Computed values

| Compound | Symmetry | System | observed | Theory | Remark | Result |
|---|---|---|---|---|---|---|
| MgTi5 | P-6m2 | neutral Ti-on-Mg antisite defect (Ti(Mg)), 24-atom simulation cell | - | r²SCAN+rVV10 | - | DOS near EF (about ±0.4 eV) 1.054 states/eV per atom |
| MoS6Te4W4 | Cm | two-dimensional structure, 2 ML | - | r²SCAN+D3(BJ)-ATM | - | cleavage energy Ecl 0.33 J/m^2 |
| CrCu2Na2Te4 | C2/m | - | - | MACE-MPA-0 (machine-learned potential) | - | lowest q = 0 optical phonon frequency ν_opt (minus sign if imaginary) 39.65 cm-1 |
| Br3CdCs | P63/mmc | Zn-for-Cd substitution (Zn(Cd)), substituted fraction x = 1/12 | undoped Br3CdCs (P63/mmc): optical gap 4.1 eV (experimental value quoted from earlier work) | LDA | - | calculated width of the largest electronic gap close to EF 2.716 eV; calculated HOMO-LUMO gap 2.716 eV |
| Co3FeMg2 | R-3m | neutral Fe monovacancy (V(Fe)), 24-atom simulation cell | - | HSE06 | - | DOS near EF (about ±0.4 eV) 0.347 states/eV per atom; electron spin polarization in an energy window around EF -26.28 %; total spin magnetic moment of the cell 30.6 μB; largest atomic spin magnetic moment 3.172 μB |
| orthorhombic MgSiN2 | Pna21 | Ni substituting for Si, 1 in 8 | - | BLYP+U | - | total spin magnetic moment of the cell 3.989 μB; largest atomic spin magnetic moment 1.895 μB |
| Cu2P | Fm-3m | (111)-oriented surface, 9.4 Å thick film | - | r²SCAN | - | DOS near EF (about ±0.2 eV) 0.521 states/eV per atom |
| LaPtAuSi2 | P4/nmm | (100) surface, 12.9 Å film | - | r²SCAN+SOC | - | work function Φ 4.14 eV |
| alpha-B2Mo | - | neutral B monovacancy (V(B)), 24-atom simulation cell | - | AM05 | doubtful: the average over energy may be far from the value at the Fermi level itself, and can even change the other way | DOS near EF (about ±0.4 eV) 0.457 states/eV per atom |
| Bi2SSb2Te5 | Cm | two-dimensional structure, 2 ML | - | rev-vdW-DF2 | - | calculated bandgap energy 0.42 eV |
| I12NiSc7 | R-3 | neutral I-on-Sc antisite defect (I(Sc)) (6-fold site), 40-atom host supercell, chemical potentials taken from the elemental phases | - | r²SCAN+rVV10 | doubtful: it includes the strain energy of another functional's geometry | ΔEf 2.06 eV |
| CuMg4Rh3 | I4/mmm | - | - | r²SCAN | - | lattice parameter a 4.380 Å; c-axis length 12.31 Å; D_calc 6.603 g/cm^3; average distance from each atom to its closest neighbor 2.662 Å; smallest interatomic separation 2.650 Å |
| CdSb5Si2Ti4 | Amm2 | middle dopant–dopant configuration | - | r²SCAN | - | d_min(Cd–Cd) 3.828 Å |
| KY2MnO5 | Immm | - | - | HSE06 | - | volume per atom 13.4 Å³/atom |
| CaHf3N4 | P63/mmc | neutral Hf interstitial (Hf(i)), 48-atom simulation cell | - | PBEsol | - | DOS near EF (about ±0.4 eV) 0.248 states/eV per atom |
| Sn3PtS7Se | Cm | N substituting for S (site 4 of 5), 1 in 14 | - | r²SCAN | - | lattice parameter a 12.47 Å; b lattice parameter 7.452 Å; c-axis length 7.197 Å; mean distance between the dopant and its 3 nearest neighbours 2.159 Å; relative variation of the volume per atom -1.721 % |
| AgBiNi2Pd4 | P4/mmm | - | - | r²SCAN | - | DOS near EF (about ±0.4 eV) 0.717 states/eV per atom; electron spin polarization in an energy window around EF -49.51 %; arithmetic mean of the Voigt and Reuss shear moduli 42.20 GPa; E_Hill 115.0 GPa; C11 213.3 GPa; C12 69.59 GPa |
| AlGa3Mg2O8 | C2/m | neutral O monovacancy (V(O)) (next to 1 Al, 1 Ga and 2 Mg), 28-atom host supercell, chemical potentials taken from the elemental phases | - | optB86b-vdW | doubtful: it includes the strain energy of another functional's geometry | ΔEf 5.35 eV |
| Ra2PdO3 | Immm | - | - | r²SCAN | - | lattice parameter a 4.001 Å; b lattice parameter 4.155 Å; c-axis length 13.62 Å; D_calc 8.896 g/cm^3; average distance from each atom to its closest neighbor 2.303 Å; smallest interatomic separation 2.064 Å |
| ZrAu2 | - | (110) film, about 10 Å thick | - | WC | - | work function Φ 4.46 eV |
| Al2NiTi | P3m1 | (11-20)-oriented surface, 9.8 Å thick film | - | HISS | - | calculated bandgap energy 0.00 eV |
| BiBrCaS2 | C2/m | (010)-oriented surface, 6.0 Å thick film | - | MACE-MPA-0 (machine-learned potential) | - | specific surface energy 0.60 J/m^2 |
| HfIr3Sc2 | P4/mmm | - | - | HSE06 | doubtful: it includes the strain energy of another functional's geometry | ΔHf -1.20 eV/atom |
| 3R-MoTe2 | - | - | MoTe2 (P63/mmc): density 7.7 g/cm³ | r²SCAN+rVV10 | - | lattice parameter a 3.551 Å; c-axis length 21.36 Å; D_calc 7.500 g/cm^3; average distance from each atom to its closest neighbor 2.724 Å; average bond length from Te to its 3 closest atoms 2.724 Å |